First-principles data

Within r²SCAN+D3(BJ), a substitutional F impurity at the O site (FO) (6-fold site) in tetragonal O3SrTi (1 in every 24 substituted) (remark: doubtful: the moment doesn't fit the electron count, so bands are partly filled on this k-mesh) is found to have a calculated maximum bandgap in the neighbourhood of the Fermi energy of 2.425 eV and a calculated E_gap (HOMO-LUMO) of 0.000 eV. Experimentally, undoped O3SrTi (perovskite, I4/mcm) has a band gap of 3.22 eV (single crystal, 8 K, photoluminescence).
Nb2V2W3 in #8 was studied in DFT (r2SCAN), where its calculated band gap equals 0.00 eV.
Within hybrid DFT (HSE06), Co4Cu in I4/m (remark: doubtful: the run may have ended in a false, metastable or unconverged electronic or spin state) is found to have an electronic DOS in a window of about ±0.2 eV centered on the Fermi energy of 0.341 states/eV per atom, a spin polarisation in the vicinity of the Fermi level of -39.71 % and a highest spin moment of any atom of 2.072 Bohr magnetons.
A substitutional Be impurity at the Zn site (BeZn) (site 2 of 3) in 6H-SZn (1 in every 18 substituted) was studied in DFT (PBEsol), where its substitution energy E_sub equals -0.40 eV.
Ni10InSn5 in Immm was studied in DFT (PBEsol), where its cell volume per atom equals 13.9 A^3/atom.
Within DFT (r2SCAN), the (100) surface of MgLaPt in P4/nmm (10.5 Å film) is found to have a specific surface energy of 0.97 J m-2.
A (110)-oriented surface of AlF4Na in #63 (7.1-Å-thick slab) was studied in hybrid DFT (HSE06), where its IP equals 9.78 eV.
A (100)-oriented surface of CaCoGe2Mn in #119 (5.9-Å-thick slab) was studied in DFT (PBEsol) (remark: doubtful), where its spin polarisation in the vicinity of the Fermi level equals -13.47 %.
Within DFT (PBEsol), a substitutional Ru impurity at the Ni site (RuNi) in L12 FeNi3 in #221 (1 in every 24 substituted) is found to have an electronic DOS in a window of about ±0.4 eV centered on the Fermi energy of 0.929 states/eV per atom, a spin polarisation in the vicinity of the Fermi level of -46.19 % and a highest spin moment of any atom of 2.861 Bohr magnetons.
Within DFT (r2SCAN), AgCuNi2Ti8 in #139 is found to have a crystallographic density D_x of 6.064 g cm⁻³, a mean NN distance of 2.696 angstrom, a lattice constant a of 4.193 angstrom, a lattice constant c of 20.92 angstrom, an average distance between Cu and its 12 nearest neighbours of 2.853 angstrom and an average distance between Ag and its 12 nearest neighbours of 2.853 angstrom.
Gd2Nb2O7P in #1 (middle impurity pair) was studied in DFT (r2SCAN), where its total spin magnetic moment of the cell equals 28 Bohr magnetons and its highest spin moment of any atom equals 6.753 Bohr magnetons.
Hf3Zr2S6Te4 in Cm was studied in rVV10, where its lattice constant a equals 23.20 angstrom, its b lattice parameter equals 3.768 angstrom, its lattice constant c equals 9.421 angstrom, its crystallographic density D_x equals 5.896 g cm⁻³, its mean NN distance equals 2.644 angstrom and its β (conventional cell) equals 103.6 deg.
Within DFT (r2SCAN), Au substituting for Zn (next to 8 Mg and 4 Zn) in Mg5Zn3 in C2/m (1 in 12) is found to have a substitution energy E_sub of -1.28 eV.
A neutral missing Cl atom (VCl) in Cl6K2S in #225 (36-atom host supercell, chemical potentials taken from the elemental phases) was studied in DFT (PBEsol), where its defect formation enthalpy ΔH_f equals 1.20 eV.
A neutral missing P atom (VP) (site 2 of 2) in As2Ga5P3 in #44 (50-atom host supercell, chemical potentials taken from the elemental phases) was studied in hybrid DFT (HSE06) (remark: doubtful: it includes the strain energy of another functional's geometry), where its defect formation enthalpy ΔH_f equals 3.90 eV.
A (100)-oriented surface of tetragonal ClOY (3.9-Å-thick slab) was studied in MACE-MPA-0 (machine-learned potential), where its specific surface energy equals 0.35 J m-2.